EAM (force field) gives TiPtNi2Al4 in R3m (remark: without LO-TO splitting) a highest Γ-point phonon frequency of 286 cm⁻¹.
GGA-PBEsol gives tetragonal Au1 Cs4 O2 Rb1 Te1 in P4/mmm, no. 123 (remark: without LO-TO splitting) a highest Γ-point phonon frequency of 576 cm⁻¹.
SevenNet-l3i5+D3(BJ) (machine-learned potential) gives Zn3SiS2F6 in P-3m1 (remark: without LO-TO splitting) a highest Γ-point phonon frequency of 707 cm⁻¹.
PET-OMat-S (machine-learned potential) predicts that CaScSn6 in P4/mmm (remark: without LO-TO splitting) has a highest Γ-point phonon frequency of 164 cm⁻¹.
r²SCAN+D3(BJ) predicts that tetragonal C1 S2 in P4<sub>2</sub>/mnm, no. 136 (4 GPa) (remark: without LO-TO splitting) has a highest Γ-point phonon frequency of 1546 cm⁻¹. Experiment gives C1 S2 (Cmce) at ambient pressure a highest zone-centre phonon of 1530 cm⁻¹ (ATR infrared).
PET-OMat-S (machine-learned potential) gives orthorhombic Fe1 Mn3 Nb4 in Pmmm, no. 47 (remark: without LO-TO splitting) a highest Γ-point phonon frequency of 258 cm⁻¹.
PET-OMat-S (machine-learned potential) gives Fe2Co3In in C2/m (remark: without LO-TO splitting) a highest Γ-point phonon frequency of 291 cm⁻¹.
DFT-LDA predicts that cyclohexasulfur (S) (1 GPa) (remark: without LO-TO splitting) has a highest Γ-point phonon frequency of 422 cm⁻¹. Experiment gives S (R-3) at ambient pressure a highest zone-centre phonon of 471 cm⁻¹ (183 K, Raman).
GGA-PBEsol predicts that orthorhombic La2 Sc1 Sn2 in Immm, no. 71 (remark: without LO-TO splitting) has a highest Γ-point phonon frequency of 236 cm⁻¹.
PET-OMAD-S (machine-learned potential) predicts that Mg3RuPd2Pb3 in P-62m (remark: without LO-TO splitting) has a highest Γ-point phonon frequency of 223 cm⁻¹.
MACE-MPA-0 (machine-learned potential) gives orthorhombic Hf2 Mn1 Sn2 Zr4 in Amm2, no. 38 (remark: doubtful: it relaxed to a cell whose proportions differ from the given one's by over 8%; without LO-TO splitting) a highest Γ-point phonon frequency of 207 cm⁻¹.
PET-OMAD-S+D3(BJ) (machine-learned potential) predicts that rhombohedral Bi1 P1 Te3 in R3m, no. 160 (remark: without LO-TO splitting) has a highest Γ-point phonon frequency of 254 cm⁻¹.
r2SCAN meta-GGA predicts that UReB3 in P63/mmc (+1.6% uniaxial strain along [11-20]) (remark: without LO-TO splitting) has a highest Γ-point phonon frequency of 942 cm⁻¹.
EAM (force field) predicts that orthorhombic Fe2 Ni1 Pd3 Pt2 in Amm2, no. 38 (remark: without LO-TO splitting) has a highest Γ-point phonon frequency of 257 cm⁻¹.
GGA-PBEsol predicts that cubic Co1 Cu1 Rh1 Ti1 in F-43m, no. 216 (remark: without LO-TO splitting) has a highest Γ-point phonon frequency of 223 cm⁻¹.
MACE-MPA-0 (machine-learned potential) gives Co5Ni2Si2Ge2 in P3m1 (remark: without LO-TO splitting) a highest Γ-point phonon frequency of 374 cm⁻¹.
GGA-PBEsol predicts that Ga2PAs in Cm (+2% biaxial strain in the (010) plane) (remark: without LO-TO splitting) has a highest Γ-point phonon frequency of 346 cm⁻¹.
GGA-PBEsol predicts that CdSbSe2Cl in C2/m (remark: without LO-TO splitting) has a highest Γ-point phonon frequency of 214 cm⁻¹.
GGA-PBEsol gives Nb3Ru5Co4 in Pmmm (remark: without LO-TO splitting) a highest Γ-point phonon frequency of 242 cm⁻¹.
PET-OMat-S (machine-learned potential) predicts that Mn2CuAl2Ga in I4/mmm (remark: without LO-TO splitting) has a highest Γ-point phonon frequency of 350 cm⁻¹.
SevenNet-0 (machine-learned potential) predicts that orthorhombic B4 Co2 Ta1 in Immm, no. 71 (remark: without LO-TO splitting) has a highest Γ-point phonon frequency of 720 cm⁻¹.
PET-OMat-S+D3(BJ) (machine-learned potential) predicts that trigonal Ga5 In3 S3 Se5 in P3m1, no. 156 (remark: without LO-TO splitting) has a highest Γ-point phonon frequency of 308 cm⁻¹.
GGA-PBEsol predicts that rhombohedral Ca1 In2 Ni4 Sn1 in R-3m, no. 166 (remark: without LO-TO splitting) has a highest Γ-point phonon frequency of 248 cm⁻¹.
SevenNet-0 (machine-learned potential) gives NaSeO2F in P21/m (remark: without LO-TO splitting) a highest Γ-point phonon frequency of 848 cm⁻¹.